Simulation summary

## CsRbC2N2 (Pm), 1 + 1 superlattice
DFT (r2SCAN) results
hole effective mass (harmonic mean over directions): 2.094 m_0
median of the energy distribution of optical transitions: 11.04 eV

## Y$_2$N (No. 186)
WC results
remark: doubtful: it includes the strain energy of another functional's geometry
formation energy from the elements: -1.3 eV per atom

## Sc$_2$ZrO (No. 194)
DFT-LDA results
computed band gap: 0.0 eV

## CdSiAsP (No. 24), superlattice with 1/1 periodicity
hybrid DFT (HSE06) results
computed band gap: 1.9 eV

## BaCaSTe (No. 11)
DFT (PBEsol) results
formation energy from the elements: -1.9 eV per atom

## In$_2$SeS (No. 123), superlattice with 3/3 periodicity
DFT (r2SCAN) results
density of states N(E) averaged over approximately E$_F$ ± 0.4 eV: 0.429 states/eV per atom

## Sc$_4$As$_2$BiSb (No. 166), superlattice with 2/2 periodicity
DFT (r2SCAN) results
cell volume per atom: 23 Å3/atom

## AuRhO2 (R-3m)
DFT (PBEsol) results
computed band gap: 0.3 eV

## Rh$_2$CoPt$_3$ (No. 65)
SevenNet-l3i5 (machine-learned potential) results
θ$_D$ from elastic constants: 313.6 K

## Ni$_2$BiSb (No. 38)
PET-OMat-S (machine-learned potential) results
cell volume per atom: 18 Å3/atom

## MoIrCo$_2$ (No. 40)
DFT (PBEsol) results
magnetization M: 0.2 μ_B/atom

## KAlSb (C2/m)
DFT (PBEsol) results
formation energy from the elements: -0.3 eV per atom

## rocksalt NbC
rMS-RPBEl results
cell volume per atom: 11 Å3/atom
lab value: volume 11.16 Å³/atom (diffraction)

## CdHgTe2 (P4/nmm), 4 + 4 superlattice
hybrid DFT (HSE06) results
computed band gap: 0.0 eV

## PbTe (No. 194)
hybrid DFT (HSE06) results
computed band gap: 0.4 eV
lab value: PbTe (Fm-3m): band gap 0.3 eV (298 K)

## SrCaGe$_2$O$_6$ (No. 51), superlattice with 2/2 periodicity
hybrid DFT (HSE06) results
hole effective mass (harmonic mean over directions): 0.930 m_0